First-principles data

| formula | symmetry | case | functional | remark | highest optical phonon frequency at Γ [cm⁻¹] | experiment |
|---|---|---|---|---|---|---|
| Ba4Ta2O9 | P63/m | -2.4% biaxial strain in the (0001) plane | PBEsol | without LO-TO splitting | 808 | - |
| HfO8SiZr2 | Pmm2, No. 25 | - | SevenNet-0+D3(BJ) (machine-learned potential) | without LO-TO splitting | 720 | - |
| Co10MoNb | R-3, No. 148 | - | SevenNet-0 (machine-learned potential) | without LO-TO splitting | 256 | - |
| corundum-type In2O3 | R-3c | - | PBEsol | without LO-TO splitting | 589 | highest zone-centre phonon 590.3 cm⁻¹ (powder, room-temperature Raman scattering) |
| BiCr3Fe3Ga | Pm, No. 6 | - | PET-OMat-S (machine-learned potential) | without LO-TO splitting | 261 | - |
| GeBi4Te7 | P-3m1 | -2.25% uniaxial strain along [1-100], other dimensions held | GFN1-xTB (tight binding) | without LO-TO splitting | 198 | - |
| WCrO6 | P4/mmm | - | MACE-MPA-0 (machine-learned potential) | without LO-TO splitting | 719 | - |
| Cu2ScN2I | I-4m2 | - | SevenNet-l3i5 (machine-learned potential) | without LO-TO splitting | 498 | - |
| Ba2LaO6Sb | R-3, No. 148 | - | PET-OMat-S (machine-learned potential) | without LO-TO splitting | 679 | - |
| wurtzite CdSe | P63mc | +2% uniaxial strain along [0001] | Stillinger-Weber (force field) | without LO-TO splitting | 257 | - |
| InGaPAs | R3m | - | GFN1-xTB (tight binding) | without LO-TO splitting | 318 | - |
| C2SiW | P3m1, No. 156 | (0001)-plane biaxial strain: +2.25% | PBEsol | without LO-TO splitting | 751 | - |